DFT results

Calculations on BaZrN₂ (barium zirconium nitride) (No. 129) with DSH yield a calculated minimum direct band gap of 2.359 eV. When it is measured, the smallest direct gap is 1.99 eV (298 K, diffuse reflectance).

With HSE06, we obtain for Li₂YO₆I (No. 148) a calculated minimum direct band gap of 5.031 eV.

With PBEsol, we obtain for Ca4SbTe2Cl (I4/mmm) a calculated minimum direct band gap of 1.042 eV.

Calculations on Ba2AuBi (Fm-3m) with SCAN yield a calculated minimum direct band gap of 0.960 eV.

Calculations on CdClI (No. 156) with rVV10 yield a calculated minimum direct band gap of 1.670 eV.

With r²SCAN, we obtain for PbZn₄Te₂Se₃ (No. 8) a calculated minimum direct band gap of 1.955 eV.

With LDA, we obtain for ZnTiO₃ (zinc titanium oxide) (No. 36) a calculated minimum direct band gap of 2.459 eV. When ZnTiO3 (R-3) is measured, the band gap is 3.1 eV.

Calculations on In₂CdF₄ (indium cadmium fluoride) (No. 139) with HSE06 yield a calculated minimum direct band gap of 1.969 eV.

With SCAN+rVV10, we obtain for TiRhAs (titanium rhodium arsenide) (No. 216) (+1% axial strain in the [111] direction) a calculated minimum direct band gap of 1.772 eV.

With HSE06, we obtain for scheelite-type BaWO4 (I41/a) (-1% biaxial strain in the (001) plane) a calculated minimum direct band gap of 6.418 eV.

Calculations on In₄Ga₂P₃Sb₃ (No. 25) with HSE06 yield a calculated minimum direct band gap of 0.398 eV and a directional harmonic mean hole mass ⟨1/m_h*⟩⁻¹ of 0.098 m₀.

With r²SCAN+D3(BJ), we obtain for NbO₂F (No. 9) a calculated minimum direct band gap of 2.924 eV. Experiment gives NbO2F (alloy, Pm-3m) a band gap of 3.29 eV (UV-vis diffuse reflectance).

With optPBE-vdW, we obtain for Ba₂PbSnSe₃S (No. 6) a calculated minimum direct band gap of 1.374 eV.

With PBEsol+D3, we obtain for β-Si₃N₄ a calculated minimum direct band gap of 4.405 eV. As measured, Si3N4 (Fd-3m) has a band gap of 5.05 eV.

With HSE06, we obtain for scheelite CaWO₄ (uniaxial strain ∥ [001]: +2%, transverse dimensions constant) a calculated minimum direct band gap of 5.842 eV, a strain energy E_s of 1.916 meV atom⁻¹ and a uniaxial stress (+ tensile, − compressive) of 2.264 GPa.

With HSE06, we obtain for Li₂MgGeTe₄ (No. 82) (biaxial ε_∥ = +1%, (001) plane) a calculated minimum direct band gap of 2.145 eV.

Calculations on K₂TlInO₄ (potassium thallium indium oxide) (No. 10) with GW (G₀W₀@HSE06) yield a calculated minimum direct band gap of 3.216 eV.

Calculations on SrGa₄O₇ (strontium gallium oxide) (No. 15) (-0.75% axial strain in the [010] direction) with SCAN0 yield a calculated minimum direct band gap of 5.394 eV.

Calculations on ordered LiIn₀.₅Al₀.₅Se₂ (No. 82) with HISS yield a calculated minimum direct band gap of 3.603 eV.

Calculations on Mg2SnPbS2Se2 (Cm) (+2% uniaxial strain along [001], other dimensions held) with r²SCAN+rVV10+SOC yield a calculated minimum direct band gap of 1.439 eV.

Calculations on CdI2-type HfS₂ (+2% axial strain in the [11̄00] direction) with GW (G₀W₀@HSE06) yield a calculated minimum direct band gap of 3.128 eV.

Calculations on ordered Mg₀.₅Zn₀.₅SiSb₁.₅P₀.₅ (No. 1) (-0.8% axial strain in the [001] direction) with PBEsol yield a calculated minimum direct band gap of 0.614 eV.

With HSE03, we obtain for PSeCl (No. 156) a calculated minimum direct band gap of 1.520 eV.

With revM06, we obtain for MgCdO2 (R-3m) a calculated minimum direct band gap of 5.475 eV.

Calculations on ZrAuIn (F-43m) with GW (G₀W₀@r²SCAN) yield a calculated minimum direct band gap of 0.986 eV.

Calculations on ordered InSe₀.₇₅S₀.₂₅ (No. 160) (+2% biaxial (0001) strain at constant perpendicular cell length) with MS1 yield a calculated minimum direct band gap of 0.597 eV.

Calculations on Mg₂ZrO₄ (magnesium zirconium oxide) (No. 12) with OFR2 yield a calculated minimum direct band gap of 3.981 eV.

Calculations on HgTl₂PbBr₄ (mercury thallium lead bromide) (No. 12) with SCAN0 yield a calculated minimum direct band gap of 3.796 eV.

With evGW@r²SCAN, we obtain for ordered In₀.₅Ga₀.₅N (No. 156) (-2% axial strain in the [0001] direction) a calculated minimum direct band gap of 1.545 eV. In the lab, In0.5Ga0.5N (alloy, wurtzite, P63mc) shows a band gap of 1.75 eV (film, 295 K, optical absorption).

Calculations on CaHfO₃ (calcium hafnium oxide) (No. 167) with HSE06 yield a calculated minimum direct band gap of 5.936 eV and a relative energy vs. the Imma polymorph of 5.22 meV atom⁻¹.

Calculations on SnZrPb₂O₇ (tin zirconium lead oxide) (No. 5) with B3LYP yield a calculated minimum direct band gap of 2.361 eV.

With HSE06, we obtain for LiGeN (No. 186) a calculated minimum direct band gap of 3.219 eV.